Calculated properties

1. Si3C2 (space group No. 160): r2SCAN+rVV10 enthalpy of formation -0.03 eV atom⁻¹
2. D019 WIr3 (space group P63/mmc): DFT-r2SCAN r2SCAN full-QHA average linear CTE at 300 K 5.9 10⁻⁶/K, percentage of the positive CTE contribution offset by negative-Grüneisen modes at 300 K (r2SCAN) 0.00 %, thermal mismatch stress per kelvin on silicon (r2SCAN thermal expansion) 2.25 MPa/K
3. Y2PaRu2 (space group No. 15): DFT-r2SCAN average volume per atom 23.0 Å³ per atom
4. ZnSb2 (space group P21/c), temperature: 300: r2SCAN+rVV10 max. principal κ_L (300 K, BTE, r2SCAN) 8.93 W m-1 K-1, κ_L (avg., isotopically pure, 300 K, r2SCAN-BTE) 6.82 W m-1 K-1, proportion of heat-carrying phonon scattering due to four-phonon interactions in an r2SCAN BTE calculation at 300 K 12.4 %, r2SCAN BTE mean free path Λ_50 at 50% thermal conductivity accumulation at 300 K 141.8 nm, r2SCAN-BTE κ_l ∥ a at 300 K 5.71 W m-1 K-1, κ_lat,b (300 K, BTE, r2SCAN) 5.75 W m-1 K-1
5. SnNb2O6 (tin niobate) (space group No. 60): DFT-r2SCAN enthalpy of formation -2.52 eV atom⁻¹
6. Zn3Ni13O16 (space group No. 229): r2SCAN+U calculated smallest direct gap 2.56 eV
7. TaON (tantalum oxynitride) (space group No. 109): DFT-HSE06 calculated electronic band gap 2.64 eV; vs measured: TaON (β): band gap = 2.4 eV
8. ZrSnSe3 (space group R-3): DFT-HSE06 calculated smallest direct gap 1.14 eV; vs measured: ZrSnSe3 (orthorhombic needle-like phase, Pnma): band gap = 1.07 eV (powder, diffuse reflectance)
9. InAl2As3 (space group No. 36): r2SCANh calculated smallest direct gap 2.26 eV, density 4.47 g/cm3
10. CaZnAlGe2 (space group No. 156): DFT-r2SCAN density 4.32 g/cm3, energy above the lowest-energy combination of other phases 64 meV atom⁻¹, cohesive energy (E_coh) 3.35 eV atom⁻¹, DOS at E_F 0.34 per eV per atom
11. Rb4ZnSnBi2Te2 (space group No. 49), temperature: 300: Boltzmann equation in PET-MAD, on a structure that the potential relaxed and DFT didn't mean lattice thermal conductivity κ_L at 300 K (BTE, machine learning potential) 0.50 W m-1 K-1, BTE-calculated κ_latt in the direction of easiest heat flow at 300 K (ML interatomic potential) 0.75 W m-1 K-1, lowest directional lattice thermal conductivity at 300 K from the Boltzmann transport equation with a machine-learning interatomic potential 0.28 W m-1 K-1, κ_ph anisotropy ratio (max/min, 300 K, MLFF + BTE) 2.71, isotopically pure mean κ_L at 300 K (MLIP, BTE) 0.50 W m-1 K-1, mean relative phonon linewidth at 300 K (BTE, machine-learning potential) 4.07 %
12. ordered Sn0.75Ge0.25S (space group No. 146): r2SCANh clamped-ion dielectric permittivity ε(∞) 9.73, frequency of the softest optical mode at the Brillouin-zone center 36 cm^-1, highest Γ-point phonon frequency including LO–TO splitting 310 cm^-1
13. L21 Co2FeSi, (110)-oriented surface: DFT-r2SCAN work function 4.87 eV
14. Li2CuTiO4 (space group C2/m): r2SCAN+U shear modulus μ 49 GPa, E 120 GPa
15. CdZn3(CN2)4 (space group No. 121): r2SCAN+rVV10 density 3.57 g/cm3, energy above the lowest-energy combination of other phases 31 meV atom⁻¹, cohesive energy (E_coh) 4.82 eV atom⁻¹
16. LaY3C2S2 (space group R-3m): DFT-HSE06 calculated electronic band gap 0.15 eV
17. WBO3 (space group No. 167), temperature: 300: Boltzmann equation in r2SCAN+U (remark: without scattering by spins) r2SCAN+U direction-averaged lattice thermal conductivity κ_L at 300 K 35.3 W m-1 K-1, smallest principal value of the lattice thermal conductivity tensor at 300 K from the Boltzmann transport equation with r²SCAN+U 33.58 W m-1 K-1, lattice thermal conductivity anisotropy κ_max/κ_min at 300 K (r2SCAN+U, BTE) 1.08
18. Cu2InAlSe3S (space group No. 1): DFT-r2SCAN average volume per atom 22.1 Å³ per atom
19. NaCoO2 (space group P63mc): r2SCAN+U magnetic moment per atom 0.00 μB/atom
20. ordered Hg0.25Zn0.75Sb2 (space group No. 4): DFT-r2SCAN enthalpy of formation -0.05 eV atom⁻¹
21. Li2PdSi (space group No. 216): a learned potential, on a structure that the potential relaxed and DFT didn't equilibrium volume V_0 from ML force field relaxation only (no DFT relaxation) 12.68 Å³ per atom, formation energy from a machine-learning potential on its own relaxed structure without DFT relaxation -0.523 eV atom⁻¹, ML-potential decomposition energy (negative if stable, structure relaxed by the potential and not by DFT) 3 meV atom⁻¹
22. ordered Hf0.25Zr0.75O2 (space group No. 1): DFT-r2SCAN high-frequency dielectric constant ε_∞ (r2SCAN) 4.96
23. Sc2SbS (space group No. 62): DFT-r2SCAN average volume per atom 22.1 Å³ per atom
24. rutile tin dioxide: G0W0 with spin-orbit coupling calculated electronic band gap 3.31 eV; vs measured: band gap = 3.6 eV (tetragonal)
25. LiScPt (space group No. 216): DFT-r2SCAN bulk modulus K 76 GPa
26. Th5Pb3B (space group No. 193): DFT-r2SCAN shear modulus μ 41 GPa, E 105 GPa
27. Ca3AlGeTe2 (space group R3m): r2SCAN+rVV10 shear modulus μ 31 GPa, E 77 GPa
28. LiZrTe2 (space group No. 164), (0001)-oriented surface: r2SCAN+D4 work function 2.42 eV
29. CaYAlGe2 (space group No. 62): phonons alone in r2SCAN, at 300 K electron λ_mfp (300 K, r2SCAN) 13.3 nm
30. Ca6Ti3Ta5N14 (space group No. 10): DFT-r2SCAN magnetic moment per atom 0.00 μB/atom
31. AuHgIn (space group No. 166): DFT-r2SCAN shear modulus μ 10 GPa, E 28 GPa
32. Mg3V2O8 (magnesium orthovanadate) (space group No. 166): DFT-HSE06 magnetic moment per atom 0.00 μB/atom